r²SCAN gives Co2VN3 (Imm2) a maximum magnetic moment on an individual atom of 1.90 μ_B, a net magnetization of 0.00 T, a magnitude of the spin polarisation of the Fermi-level density of states of 0.00 % and a FM stabilisation energy against the most favourable competing order of -117 meV per magnetic atom.

r²SCAN predicts that the (010) surface of Sc2TeS2 (Immm) has a specific surface energy of 0.4 J/m2.

PBEsol, at the ground state's structure gives NaLiCaI4 (P4122) a Ce(III) 5d level depth below E_C (est.) of 2.00 eV.

r2SCAN+rVV10 gives In2Ta3HSe6 (P-3c1) a magnetization M of 0.0 Bohr magnetons per atom.

r²SCAN gives La2GeSe (I41/amd) a bulk modulus K of 63 GPa.

HSE predicts that LuAG (Lu3Al5O12) has a theoretical direct gap E_g^dir of 6.62 eV and a theoretical energy gap including spin-orbit interaction of 6.60 eV. In experiments on it, the optical gap is 7.28 eV (8 K, host exciton peak) and the optical gap is 7.5 eV (garnet, Ce3+-activated phosphor host).

r2SCAN+rVV10 gives Cs4Zr5O12 (P-3m1) a heat of formation of -3.1 eV per atom.

r2SCAN+U predicts that LiNbO3-type MgTiO3 has a magnetization M of 0.0 Bohr magnetons per atom.

r2SCAN+rVV10 gives Ca2Pb2Mg2WTeO12 (P1) a magnetization M of 0.0 Bohr magnetons per atom.

B3LYP predicts that Ca15ThSn16O48 (R3) has a magnetization M of 0.0 Bohr magnetons per atom.

HSE06, as a correction to r2SCAN+rVV10 predicts that the (0001) facet of Ba2Sr4Cd3Mo3O18 (P-3) (against: GaAs) has a HSE06 depth of the valence band maximum below the vacuum level of 5.87 eV and an electron affinity (EA) from the HSE06 hybrid functional of 2.09 eV.

r2SCANh gives Ca23HfW7PoO48 (P-1) a magnetization M of 0.0 Bohr magnetons per atom.